Computed values

## triclinic NaZr5Te10 [P-1], (01-1) face
r2SCAN+rVV10 results
surface energy: 0.19 J/m2

## orthorhombic Sc3Ag4Al4 [Immm], (100) face
DFT (LDA) results
surface energy: 1.47 J/m2

## tetragonal Ba3In2O6 [I4/mmm]
DD-RSH-CAM results
calculated band gap by DD-RSH-CAM: 3.15 eV
experimental value: band gap 2.8 eV (tetragonal, powder)

## rhombohedral MgZrN2 [R-3m]
DFT (r2SCAN) results
bulk modulus: 190 GPa

## orthorhombic VCo2B4 [Immm], face: (0 0 1)
DFT (r2SCAN) results
surface energy of the lowest termination of (001): 2.79 J/m²
work function of the lowest termination of (001): 5.12 eV

## LuV2O6 [P-1]
r2SCAN+U results
calculated least direct gap: 1.27 eV
calculated band gap with spin-orbit coupling: 1.25 eV

## wurtzite-stannite Cu2MgSiSe4, gap: HSE06, wavelength: 589, thickness: 500
r2SCAN+rVV10 with independent particles and HSE06's gap, where absorption reaches 1 per μm results
photon energy at which absorption reaches 1 per μm: 2.35 eV

## AgMg2InTe4 [I-42m]
r2SCAN+rVV10 results
share of the equilibrium shape on {001}: 1.9 %

## La2RhAu [P21/m]
DFT (r2SCAN) results
volume: 26.0 Å³/atom

## monoclinic ordered Ga0.125Al0.875N [Cm]
DFT (r2SCAN) results
shear modulus: 130 GPa
Young's modulus: 323 GPa

## monoclinic CuMgInTe3 [Cm], (010) face
band alignment (HSE06, as a correction to r2SCAN+rVV10) results
limiting barrier from silicon by HSE06: -0.16 eV
barrier for holes from silicon by HSE06 at the most stable face: -0.16 eV
barrier for electrons from silicon by HSE06 at the most stable face: 0.44 eV

## trigonal La2YO3 [P-3m1]
DFT (r2SCAN) results
shear modulus: 72 GPa
Young's modulus: 182 GPa

## chalcopyrite-type CuPN2
DFT (r2SCAN) results
magnetic moment: 0.00 μB/atom

## Sr3CuGe2 [Pnma]
r2SCAN+rVV10 results
density: 4.57 g/cm³
energy above competing phases: 56 meV/atom
cohesive energy: 3.54 eV/atom
states at Fermi level: 0.57 per eV per atom

## Lu3SbO7 [Cmcm]
DFT (r2SCAN) results
density: 9.08 g/cm³
energy above competing phases: -27 meV/atom
cohesive energy: 6.42 eV/atom

## monoclinic ordered Y2Hf0.25Ti0.75SnO7 [P2/m]
r2SCANh results
magnetic moment: 0.00 μB/atom

## monoclinic KLiSi2O5 [P2_1]
G0W0@r2SCAN results
calculated band gap by G0W0: 8.52 eV

## orthorhombic YTiSbO6 [Pna2_1]
DFT (r2SCAN) results
magnetic moment: 0.00 μB/atom

## orthorhombic ScGe2 [Cmcm], isolated Ba impurity
DFT (r2SCAN) results
heat of solution of Ba: 1.07 eV
heat of solution of Ba at saturation: 2.96 eV
change of volume by one atom of Ba: 36.7 Å³
binding energy of Ba with a vacancy: 1.20 eV

## Ti4V2Ge5 [Ibam]
DFT (r2SCAN) results
magnetic moment: 0.00 μB/atom

## monoclinic Co2Ir [Cm]
r2SCAN+rVV10 results
density: 14.23 g/cm³
energy above competing phases: 28 meV/atom
cohesive energy: 5.83 eV/atom
states at Fermi level: 0.78 per eV per atom

## hexagonal Zr2CdN [P6_3/mmc], (0001) face
DFT (r2SCAN) results
surface energy: 1.53 J/m2

## tetragonal Ba15CuHf16O48 [I4mm]
DFT-PBEsol results
density: 8.30 g/cm³
energy above competing phases: 20 meV/atom

## tetragonal Cr2NbO6 [P4_2/mnm]
r2SCAN+U results
volume: 10.4 Å³/atom

## GaVO3 [P-1], neutral V vacancy, V-rich
r2SCAN+U results
formation energy: 5.00 eV

## tetragonal AgGaTe2 [I-42d]
HSE06 with spin-orbit coupling where it matters, at 300 K results
density-of-states mass of the holes in HSE06: 0.36 mₑ

## Sr2Al2O5 [Ima2]
r2SCAN+rVV10 results
formation energy: -3.28 eV/atom

## orthorhombic ZrSb2 [Pnnm]
DFT (r2SCAN) results
magnetic moment: 0.00 μB/atom

## monoclinic V8GaC4 [C2/m], isolated Au impurity
DFT (r2SCAN) results
heat of solution of Au: -0.49 eV
heat of solution of Au at saturation: -0.40 eV
change of volume by one atom of Au: 1.3 Å³

## Os [P63/mmc], (10-11) surface
DFT (r2SCAN) results
work function: 5.29 eV
experimental value: Os (P63/mmc): work function 5.9 eV

## trigonal Ca18Ga17BSe18S27 [P3m1]
vdW-DF-cx results
volume: 23.7 Å³/atom

## tetragonal ordered Hg0.4Cd0.4Zn0.2Se [I-4m2]
r2SCAN+rVV10 results
density: 6.60 g/cm³
energy above competing phases: 23 meV/atom
cohesive energy: 2.47 eV/atom